First-principles data

[DFT (r2SCAN)] orthorhombic SnPtMg (Pnma): width of hyperbolic range = 0.00 eV, mean interband ε2 from 800 to 2500 nm = 41
[r2SCAN+rVV10] triclinic AuBr₂ (P1̄): electron density of states mass = 2.1 m_e, effective density of conduction states at 300 K = 7.9e+19 per cm³, distance to the next conduction band = 0.03 eV, hole mass = 2.1 m_e, hole density of states mass = 3.2 m_e, effective density of valence states at 300 K = 1.4e+20 per cm³
[DFT (r2SCAN)] cubic Au₃Cs₄ (I4̄3d): mean Bader charge (Cs) = 0.71 e, mean Bader charge (Au) = -0.95 e
[DFT (r2SCAN)] monoclinic Li₆Rb₅B₁₁O₂₂ (C2): elastic constant (C46) = 8.8 GPa
[DFT (r2SCAN)] MgIr2Si2 (I4/mmm): permittivity at 633 nm (ε1) = 7.8, permittivity at 633 nm (ε2) = 14
[r2SCAN+rVV10] monoclinic Hg₃Te₂I₂ (C2/c): volume = 35.3 Å³ per atom [experiment: volume 34.77 Å³/atom (diffraction)]
[r2SCAN+U] orthorhombic CuCaBa₃Si₆O₁₇ (Ama2): net magnetic moment = 0.04 μB per atom
[DFT (r2SCAN)] orthorhombic Ga₄Rh₃Ni (Fmmm): unscreened plasma energy of free electrons = 5.73 eV, least unscreened plasma energy over polarisations = 4.39 eV, lowest plasmon = 18.92 eV, sunlight absorbed by an opaque piece = 43 %, daylight through a 10 nm film = 32 %, width of hyperbolic range = 0.00 eV
[DFT (r2SCAN)] CaAg2Au9 (R-3m): states at the Fermi level = 0.28 per eV per atom
[r2SCAN+rVV10 shifted to the HSE06 gap] rhombohedral InAg₂TlBr₆ (R3): onset of direct absorption at 1 per μm = 2.99 eV, calculated onset above band gap = 0.32 eV, onset of direct absorption at 10 per μm = 3.58 eV, direct absorption at 589 nm = 0.00 per μm, efficiency of an ideal solar cell 0.5 μm thick by direct absorption = 4.3 %
[r2SCAN+rVV10] monoclinic FeN₂F₂ (C2/m): net magnetic moment = 0.00 μB per atom
[r2SCAN + spin-orbit coupling] triclinic C₉H₇Mo₂N₇O₆ (P1̄): r2SCAN gap with the coupling = 2.30 eV